Na<sub>3</sub>SrFe<sub>2</sub>(PO<sub>4</sub>)<sub>3</sub> (R-3c) by r2SCAN+U -> largest atomic moment 3.46 μB, magnetisation 0.00 T, lead of parallel spins over the best other order -4.3 meV per magnetic atom
ilmenite NiTiO3 (R-3) by r2SCAN+U -> largest atomic moment 1.69 μB, magnetisation 0.00 T, lead of parallel spins over the best other order -2 meV per magnetic atom [measured: ordered moment = 2.25 μB (powder, for Ni, neutron diffraction), saturation moment per atom = 0.446 μB (in a saturating field, 1.5 K, pulsed-field magnetisation)]
ScTiO3 (Cc) by HSE06 -> largest atomic moment 0.66 μB, magnetisation 0.00 T, lead of parallel spins over the best other order -6 meV per magnetic atom
Mg3NiO4 (Pm-3m) by r2SCAN+U -> largest atomic moment 1.65 μB, magnetisation 0.00 T, lead of parallel spins over the best other order -138 meV per magnetic atom
orthorhombic YNiO<sub>3</sub> by r²SCAN -> largest atomic moment 0.94 μB, magnetisation 0.22 T, size of the spin polarisation at Fermi level 100 %, lead of parallel spins over the best other order 43 meV per magnetic atom [measured: YNiO3 (monoclinic distorted perovskite, insulating state, P21/c): ordered moment = 1.4 μB (powder, for Ni)]
Nb11VO12 (I4/mmm) by r2SCAN+U -> largest atomic moment 1.64 μB, magnetisation 0.07 T, size of the spin polarisation at Fermi level 10 %, lead of parallel spins over the best other order 23 meV per magnetic atom
Fe<sub>3</sub>ScO<sub>6</sub> (Ia-3) by r²SCAN -> largest atomic moment 3.82 μB, magnetisation 0.00 T, lead of parallel spins over the best other order -169 meV per magnetic atom
MnB<sub>4</sub> (Pnnm) by r²SCAN -> largest atomic moment 0.74 μB, magnetisation 0.00 T, size of the spin polarisation at Fermi level 0.00 %, lead of parallel spins over the best other order -15 meV per magnetic atom
CuMgPt2O6 (Cmmm) by r2SCAN+U -> largest atomic moment 0.60 μB, magnetisation 0.00 T, lead of parallel spins over the best other order -3 meV per magnetic atom
LiCuMn<sub>5</sub>Te<sub>8</sub> (P3m1) by r²SCAN (remark: the magnetic order is undecided) -> largest atomic moment 4.35 μB, magnetisation 0.63 T, size of the spin polarisation at Fermi level 97 %, lead of parallel spins over the best other order 0.0 meV per magnetic atom
Sc<sub>15</sub>W<sub>8</sub>Ru<sub>24</sub>N<sub>12</sub> (P-3) by r²SCAN (remark: the magnetic order is undecided) -> largest atomic moment 0.30 μB, magnetisation 0.00 T, size of the spin polarisation at Fermi level 0.00 %, lead of parallel spins over the best other order -3 meV per magnetic atom
LiVS2 (R-3m) by r2SCAN+rVV10 (remark: the magnetic order is undecided) -> largest atomic moment 1.64 μB, magnetisation 0.00 T
Cu<sub>3</sub>MoO<sub>6</sub> (Ia-3) by r2SCAN+U -> largest atomic moment 0.68 μB, magnetisation 0.00 T, lead of parallel spins over the best other order -5 meV per magnetic atom
millerite (NiS) (R3m) by r²SCAN -> largest atomic moment 0.57 μB, magnetisation 0.00 T, size of the spin polarisation at Fermi level 0.00 %, lead of parallel spins over the best other order -5 meV per magnetic atom [measured: NiS (nickel arsenide structure, P63/mmc): ordered moment = 1.7 μB (for Ni, low-temperature antiferromagnetic phase)]
Ca<sub>6</sub>FeN<sub>5</sub> (C2) by r²SCAN -> largest atomic moment 3.47 μB, magnetisation 0.00 T, lead of parallel spins over the best other order -13 meV per magnetic atom
Cd4Mn5Te9 (I-4m2) by r2SCAN+rVV10 -> largest atomic moment 4.39 μB, magnetisation 0.00 T, lead of parallel spins over the best other order -68.1 meV per magnetic atom